{"formula": "Sn₄Ge₄SeSTe₆", "sg": "P1̄", "xc": "HSE06 hybrid DFT", "computed E_gap [eV]": 0.4}
{"formula": "ZnIn2SnN4", "sg": "Pm", "xc": "r2SCAN+rVV10", "computed E_gap [eV]": 0.0}
{"formula": "TiCoGe", "sg": "P6̄2m", "case": "+1.6% uniaxial deformation along [0001], cell otherwise fixed", "xc": "r2SCAN meta-GGA", "computed E_gap [eV]": 0.0}
{"formula": "AgCd₂GaS₄", "sg": "Pmn2₁", "case": "under biaxial strain of -1.5% in the (001) plane", "xc": "HSE06 hybrid DFT", "computed E_gap [eV]": 2.2, "experiment": "unstrained AgCd2GaS4 (Pmn21): band gap 2.28 eV (single crystal, 297 K, optical absorption edge)"}